* Na2TeBr4I2 (C2/m): HSEsol computed band gap Eg 2.48 eV
* ZrNi2Si2 (I4/mmm): BLYP computed band gap Eg 0.00 eV
* CdPb3Se2STe (Cm): HSE12 computed band gap Eg 1.80 eV
* Cu2MgGeSe4 (I-42m), fixed Cu2CdGeSe4 cell: HSE06 computed band gap Eg 1.23 eV
* Rb3TeH (Pm-3m): WC computed band gap Eg 2.69 eV
* Y-Hf-Ir-Zn compound YHfIrZn (F-43m): HSE06 computed band gap Eg 0.00 eV
* OsPdBi (F-43m): HSE06 computed band gap Eg 0.00 eV
* fluorite-type SnO2 (Fm-3m): HISS computed band gap Eg 2.82 eV [experiment: SnO2 (P42/mnm): optical gap = 3.63 eV (powder, diffuse reflectance)]